Simulation summary

formula  symmetry  system  functional  remark  result  lab value
ordered MgS0.25Te0.75  R3m  -  HSE06  -  calculated smallest direct gap 2.660 eV  -
HfVNi2Ge4  P4mm  -  PET-OMat-S (machine-learned potential)  -  shear modulus (Hill average) 67.23 GPa; Young's modulus (Hill average) 173.6 GPa; elastic constant C11 211.7 GPa; elastic constant C12 108.5 GPa; elastic constant C13 104.3 GPa; elastic constant C33 189.4 GPa  -
ZrPtIn  P63/mmc  -  PET-OMAD-S (machine-learned potential)  -  bulk modulus 141 GPa  -
CaPb3Te2Br4  Pm  -  LDA  doubtful: it includes the strain energy of another functional's geometry  energy of mixing from Pb2TeBr2 and Ca2TeBr2 in the R-3m structure -0.171 meV/atom  -
Li2O  Pnma  +1.2% biaxial strain in the (001) plane  vdW-DF3-opt1  -  calculated band gap 5.7 eV  unstrained Li2O (Fm-3m): optical gap 6.6 eV (optical absorption)
Sn3S5Se  R3  -  LDA  -  lowest optical phonon at the zone centre (negative if imaginary) 71.61 cm⁻¹  -
tetragonal silicon disulfide  I-42d  -  HSE06  -  calculated smallest direct gap 4.345 eV  -
CsRbCa2Bi2  P4mm  -  r2SCAN  without LO-TO splitting  highest zone-center phonon 186 cm⁻¹  -